Compound  Symmetry  System  measured  Method  Result
CSi4  No. 74  -  -  PET-OMat-S (machine-learned potential)  atomic volume 15.9 Å^3/atom
Ni3Si5P  No. 156  -  -  SevenNet-0 (machine-learned potential)  atomic volume 13.4 Å^3/atom
orthorhombic vanadium(V) oxide  No. 59  -1.2% (001) biaxial strain  V2O5 (Pmmn): a = 3.545, b = 11.498, c = 4.345 Å (diffraction, on the paper's own axes); unstrained V2O5 (rhombic, Pmmn): density 3.357 g/cm³ (291 K)  r2SCAN  unit-cell parameter a 3.506 Å; cell length b 11.45 Å; c lattice constant 4.398 Å; crystallographic density Dx 3.421 g/cm³; mean nearest-neighbour distance 1.691 Å; d_min(V–first shell) 1.588 Å
BaGeCO  No. 156  in the PbGeCO lattice  -  r2SCAN+rVV10  near-Fermi-level density of states (DOS, window half-width ≈ 0.2 eV) 1.007 states/eV per atom; average electron speed at the Fermi level 2.161 10⁵ m/s